Simulation summary

Compound, Symmetry, Case, Method, Remark, Computed energy band gap [eV], expt.
tin sesquiselenide (0001) surface, R-3c, 6.5 Å thick film, HSE06, -, 1.13, -
Rh4PtAl5, P4/mmm, "(110) surface, 6.2 Å film", HSE06, -, 0.00, -
RuLiO3 (11-20) surface, R-3c, 7.6 Å thick film, HSE06, -, 0.00, -
AgAuLaGe2 (100) surface, I-4m2, 4.4 Å thick film, PBEsol, -, 0.00, -
AsP, P3m1, "two-dimensional structure, 4L", HSE06+D3(BJ), -, 0.51, "bulk AsP (alloy, Cmce): band gap 0.23 eV (FTIR absorption)"
AgZn4, C2/m, "(001) surface, 11.6 Å film", r2SCAN+D4, -, 0.00, -
sodium oxide, P4_2/mnm, -, DD-RSH-CAM, -, 3.73, -
RuTl2Cl2Br4 (001) surface, C2/m, 11.7 Å thick film, r2SCAN, -, 0.19, -
Ca4Nb4Sn3Ge, Amm2, -, HSE06, -, 0.00, -
AlPd2Pt (101) surface, I4/mcm, 11.1 Å thick film, r2SCAN+SOC, -, 0.00, -
InLiF3, -, "(001)-oriented slab, around 13 Å in thickness, indices relative to the ordered structure's axes", HSE06, -, 0.00, -
vanadium oxydifluoride, Imm2, "two-dimensional structure, 1 monolayer", HSE06+D3, -, 3.73, -
NiIr2, I4/mmm, -, mBEEF, -, 0.00, -
Al3AgNi (11-20) surface, R3m, 4.2 Å thick film, HSE12s, -, 0.00, -
SiSbTe3, R-3, -, HSE06+D3(BJ), -, 0.78, "band gap 0.6 eV (powder, optical absorption edge)"
CuPd2V (110) surface, P4/mmm, 3.8 Å thick film, HSE06, -, 0.00, -
Ni3Ge, Pmmn, "(001) surface, 8.6 Å film", LDA, -, 0.00, -
Ir6Sc2B (111) surface, Fm-3m, 18.4 Å thick film, r2SCAN, -, 0.00, -
ytterbium oxychloride, C2/m, -, HSE06+D3(BJ), 4f levels left out, 6.03, -
Sn2AuPd3Sb6, R-3, -, PBEsol, -, 0.00, -
MoWTa4 (110) surface, P4/mmm, 6.8 Å thick film, N12, -, 0.00, -
silver tricyanomethanide, Ima2, -, HISS, -, 5.29, -
PbTe3 (100) surface, P4/nmm, 6.7 Å thick film, r2SCAN+rVV10, -, 0.00, -
PtPdFe4B4, P4/m, -, r2SCAN+SOC, -, 0.00, -